Simulation summary

formula	space group	case	functional	remark	result	experimental value
ClCu₆HS₂	C2	-	DFT (PBE)	-	calculated electronic band gap 0.3 eV	-
ordered Sn₀.₅Ge₀.₅O	P4/nmm	-	hybrid DFT (HSE06)	-	calculated Eg^dir 2.705 eV	-
GeO₃Zn₂	P6₃mc	-	DFT (PBEsol)	-	formation energy from the elements -1.2 eV atom⁻¹	-
AlHfLuO₅	Amm2	-	MACE-MPA-0 (machine-learned potential)	-	formation energy from the elements -3.5 eV atom⁻¹	-
Nb7Co6	R-3m	+1.5% biaxial strain in the (0001) plane, other dimensions held	DFT (PBE)	-	DOS within ~0.4 eV of EF 1.145 states/eV per atom; strain energy per atom 9.080 meV per atom; ⟨σ∥⟩ (tension positive) 6.692 GPa	-
CdS₂SeZn₂	P3m1	(0001) biaxial strain, ε∥ = +2.4%, ε⊥ = 0	HSE06@PBE	-	calculated electronic band gap 1.6 eV	-
MnFe2Pd4Ni5	Pmm2	-	DFT (r2SCAN)	-	net spin moment 1.2 μB per atom	-
Ba₂O₆ScTa	P4/mmm	-2.4% biaxial strain parallel to (001)	DFT (PBE)	-	lowest Γ-point phonon frequency excluding acoustic modes (imaginary reported as negative) 83.39 cm^-1	-
Ga8SnGeO16	P-1	-2% biaxial strain in the (010) plane	DFT (r2SCAN)	-	me* 0.28 m_0	-
GeSi₂	C2/m	(001) biaxial strain, ε∥ = +3%, ε⊥ = 0	Tersoff (force field)	without LO-TO splitting	highest Γ-point phonon frequency 487 cm^-1	-
Al₂MgO₄ spinel	-	-0.5% biaxial strain parallel to (001)	PBEsol+D3	-	V/N 9 Å³ per atom	unstrained Al2MgO4 (Fd-3m): volume 9.45 Å³/atom (diffraction)
Al6PAs3Sb2	P3m1	at 6 GPa	HSE06@PBE	-	calculated Eg^dir 1.231 eV	-
FeNi3B4	Pm	+5.4% shear strain between [010] and [001]	DFT (r2SCAN)	-	net spin moment 0.2 μB per atom	-
C-type Gd₂O₃	-	-	DFT (r2SCAN)	-	net spin moment 2.8 μB per atom	-
BaLiTeF	P4/nmm	-	DFT (PBE)	-	hole eff. mass (directional harmonic avg.) 0.649 m_0	-
ordered Hf₀.₅Zr₀.₅O₂	I-4m2	-	DFT (PBE)	-	calculated electronic band gap 4.0 eV	-
PtS	P42/mmc	+2% biaxial strain in the (001) plane, other dimensions held	SevenNet-0 (machine-learned potential)	without LO-TO splitting	highest Γ-point phonon frequency 374 cm^-1	-
ordered Mg₂Si₀.₅Ge₀.₅	R-3m	+1.6% biaxial strain parallel to (0001)	DFT (PBE)	-	lowest Γ-point phonon frequency excluding acoustic modes (imaginary reported as negative) 92.81 cm^-1	-
rocksalt HK	-	-	PBE+D3(BJ)	without LO-TO splitting	highest Γ-point phonon frequency 494 cm^-1	-
Ag₄OS	P-43m	-	PBEsol+D3(BJ)	-	formation energy from the elements 0.1 eV atom⁻¹	-
ordered Sn₀.₅Si₀.₅O₂	Cmmm	-3% biaxial strain parallel to (001)	DFT (PBE)	-	calculated electronic band gap 2.7 eV	-
HfO₈SiTi₂	Pmmm	-	DFT (r2SCAN)	-	me* 1.01 m_0	-
Ge₂LaNi₂	I4/mmm	-	PET-OMat-S (machine-learned potential)	-	V/N 18 Å³ per atom	-
SbBP2	P3m1	at 3 GPa	rev-vdW-DF2	-	V/N 18 Å³ per atom	-